Formula  Space group  observed  Functional  Remark  Result
triclinic Li17Cr7O24  P1, #1  -  r²SCAN  the magnetic order is undecided  site magnetic moment (max.) 1.65 Bohr magnetons; saturation magnetisation μ_0M_s 0.32 T
cubic Mn2CoPd  Fm-3m, #225  -  r²SCAN  -  computed band gap E_g 0.00 eV
Ir2CuSn4P  I-42m  -  r²SCAN  -  net spin moment 0.00 μB/atom
orthorhombic NaLiSi3O7  C222_1, #20  -  DD-r²SCANH  -  smallest vertical gap relative to the band gap E_g, both from DD-r2SCANH 0.05 eV
Ca7Fe2O9  P-3m1  -  r²SCAN+U  -  ΔH_f -2.86 eV/atom
tetragonal Li2MnSiO4  I-42m, #121  -  r²SCAN+U  -  ΔH_f -2.62 eV/atom
Cu2MnFeS4  I-4  -  r²SCAN  -  theoretical density 4.12 g/cm3; formation energy ΔE_cp relative to the most competing phases 24 meV/atom; atomisation energy per atom 4.04 eV/atom; density of states at the Fermi level 0.50 per eV per atom
Fe5(OH)2F8  Cm  -  r²SCAN+U  -  ΔH_f -2.13 eV/atom
monoclinic La6Co5TeO18  P2_1/c, #14  -  r²SCAN+U  -  bulk modulus 149 GPa
tetragonal CuB2AsS2  I-4m2, #119  -  HSE  -  computed minimum direct band gap 1.05 eV
monoclinic CaV2O4  P2_1/c, #14  ordered moment = 1.01 μB (monoclinic distorted CaFe2O4-type, single crystal, for V, 6 K, single-crystal neutron diffraction)  r²SCAN+U  -  site magnetic moment (max.) 1.50 Bohr magnetons; saturation magnetisation μ_0M_s 0.00 T; min(E_non-FM) − E_FM -23 meV per magnetic atom
wurtzite MnTe  P63mc  MnTe (P63/mmc): cohesive energy = 585 kJ/mol (heats of formation); MnTe (hexagonal, P63/mmc): density = 6 g/cm³ (298 K)  r²SCAN  -  theoretical density 4.81 g/cm3; formation energy ΔE_cp relative to the most competing phases 25 meV/atom; atomisation energy per atom 3.33 eV/atom